{"compound": "RhIrSr2Ba2O8", "space_group": "Amm2, #38", "method": "GGA-PBEsol", "mean distance from Rh to its 6 nearest neighbours [Å]": 2.005}
{"compound": "ZnLi2Ge(110) slab", "space_group": "F-43m, #216", "system": "6.5 Å film", "method": "GGA-PBEsol", "mean distance to the nearest neighbour [Å]": 2.570, "distance between the film's outermost nuclei [Å]": 5.286, "shortest distance between two atoms [Å]": 2.483}
{"compound": "Al2GaP2As(010) slab", "space_group": "Imm2, #44", "system": "11.8 Å film", "method": "HSE06@PBE", "ionization energy [eV]": 5.7}
{"compound": "Cu2Sb-type AlMnGe(100) slab", "space_group": "P4/nmm, #129", "system": "7.7 Å film", "method": "optB86b-vdW", "work function [eV]": 4.7}
{"compound": "SnSiO4", "space_group": "Cmmm", "system": "(010) surface, 6.4 Å film", "method": "rigid-ion Morse (force field)", "surface energy [J/m2]": 1.8}
{"compound": "Pd2CaGe2(100) slab", "space_group": "I4/mmm, #139", "system": "6.5 Å film", "method": "GGA-PBE", "surface energy [J/m2]": 0.9}
{"compound": "CrB-type TaB(001) slab", "system": "6.3 Å film", "method": "GGA-PBEsol", "work function [eV]": 3.8, "experiment": "TaB (Cmcm): work function = 2.9 eV"}
{"compound": "tetragonal SrTiO3", "space_group": "I4/mcm", "system": "(100) surface, 11.1 Å film", "method": "GGA-PBEsol", "ionization energy [eV]": 6.2, "experiment": "SrTiO3 (cubic perovskite, Pm-3m): ionisation energy = 7.5 eV ((001) face, photoelectron spectroscopy)"}
{"compound": "Ge3SSeTe", "space_group": "Cm, #8", "system": "under -1.5% of biaxial strain in the (11-20) plane", "method": "GGA-PBE", "lattice constant a [Å]": 6.841, "lattice constant b [Å]": 4.026, "lattice constant c [Å]": 10.26}
{"compound": "GeSiO4(100) slab", "space_group": "Pmn21, #31", "system": "8.3 Å film", "method": "r²SCAN", "remark": "doubtful: it includes the strain energy of another functional's geometry", "surface energy [J/m2]": 2.4}
{"compound": "ZrHf2Se5Te", "space_group": "P3m1, #156", "system": "bismuth at the tellurium position, 1 in 4", "method": "rev-vdW-DF2", "remark": "doubtful: it includes the strain energy of another functional's geometry", "substitution energy [eV]": 1.5}
{"compound": "PtAsCu6", "space_group": "Fm-3m, #225", "method": "GGA-PBEsol", "density of states within about 0.4 eV of the Fermi level [states/eV per atom]": 0.341}
{"compound": "TaNbP2", "space_group": "Imm2", "system": "Ge substituting for P (next to 4 Nb and 2 Ta), under +0.5% of biaxial strain in the (010) plane ({100} on the underlying tetragonal axes), 1 in 18", "method": "PET-OMat-S (machine-learned potential)", "substitution energy [eV]": 1.8}
{"compound": "InTe", "system": "antimony at the tellurium position in a sheet, 1 in 18", "method": "GGA-PBEsol", "remark": "doubtful: it includes the strain energy of another functional's geometry", "substitution energy [eV]": 1.5}
{"compound": "C54-TiSi2(001) slab", "system": "4.2 Å film", "method": "GGA-PBEsol", "mean distance to the nearest neighbour [Å]": 2.470, "distance between the film's outermost nuclei [Å]": 2.206, "shortest distance between two atoms [Å]": 2.441}
{"compound": "TiZrCaBaO6", "space_group": "F-43m, #216", "method": "LDA+U", "calculated band gap [eV]": 2.7}
{"compound": "Cu2Co", "space_group": "Fm-3m, #225", "method": "GGA-PBEsol", "density of states within about 0.4 eV of the Fermi level [states/eV per atom]": 1.295, "spin polarisation near the Fermi level [%]": -70.45, "largest spin moment on one atom [μB]": 1.442}
{"compound": "In5GaN4As2", "space_group": "P31m", "system": "Si substituting for As, 1 in 6", "method": "MACE-MPA-0+D3(BJ) (machine-learned potential)", "substitution energy [eV]": 1.2}
{"compound": "Ba2Sb(100) slab", "space_group": "I4/mmm, #139", "system": "10.6 Å film", "method": "LDA", "density of states within about 0.2 eV of the Fermi level [states/eV per atom]": 0.447}
{"compound": "Ga2InN3(100) slab", "space_group": "Cmc21, #36", "system": "5.0 Å film", "method": "GGA-PBEsol", "electron affinity [eV]": 4.8}
{"compound": "CuCaP", "space_group": "P63/mmc, #194", "method": "optB86b-vdW", "calculated band gap [eV]": 0.0, "experiment": "CuCaP (hexagonal, planar Cu-P sheets, P63/mmc): optical gap = 2.5 eV (film, optical transmission and reflection)"}
{"compound": "La2CaS4", "space_group": "I-42d, #122", "system": "iodine at the sulfur position, 1 in 16", "method": "r²SCAN", "lattice constant a [Å]": 8.729, "lattice constant c [Å]": 8.889, "mean distance from the doped site to its 9 nearest neighbours [Å]": 3.284, "change in volume per atom [%]": 2.596}
{"compound": "chalcopyrite GaAgSe2", "method": "GGA-PBEsol", "energy of formation [eV/atom]": -0.4, "experiment": "formation enthalpy = -239.4 kJ/mol, or -0.6203 eV/atom (298 K, EMF)"}
{"compound": "SnPb5O6", "space_group": "Pm, #6", "method": "LDA", "hole mass (harmonic mean over directions) [m_e]": 1.540}
{"compound": "Zr5HfN6(100) slab", "space_group": "C2/m, #12", "system": "20.7 Å film", "method": "GGA-PBE", "remark": "doubtful: the k-mesh, or the interpolation on it, may be too coarse", "density of states within about 0.2 eV of the Fermi level [states/eV per atom]": 0.348}
{"compound": "orthorhombic ZnSb", "space_group": "Pbca", "system": "(010) surface, 7.7 Å film", "method": "GGA-PBE", "remark": "doubtful: it includes the strain energy of another functional's geometry", "surface energy [J/m2]": 0.3}
{"compound": "AlCsSO", "space_group": "Imma, #74", "method": "MACE-MPA-0 (machine-learned potential)", "volume [Å³/atom]": 24}
{"compound": "Rh2EuAs2(100) slab", "space_group": "I4/mmm, #139", "system": "4.0 Å film", "method": "r²SCAN", "net moment [μB/atom]": 1.4}
{"compound": "Hg2Mg", "space_group": "I4/mmm, #139", "system": "neutral interstitial hydrogen atom, 27-atom cell, Hg-rich", "method": "GGA-PBE", "defect formation energy [eV]": 0.8}
{"compound": "MgCaH4", "space_group": "I41md, #109", "method": "GGA-PBEsol", "hole mass (harmonic mean over directions) [m_e]": 1.210, "highest zone-centre vibration of the computed cell [cm⁻¹]": 1408}
{"compound": "AlInMgO4", "space_group": "Imma, #74", "system": "neutral aluminum vacancy, 28-atom cell, from the pure elements", "method": "MACE-MPA-0 (machine-learned potential)", "defect formation energy [eV]": 10.7}
{"compound": "WTaS4", "system": "chlorine at the sulfur position (next to 1 Ta and 2 W) in a sheet, 12.5% Cl", "method": "revPBE", "density of states within about 0.4 eV of the Fermi level [states/eV per atom]": 0.265}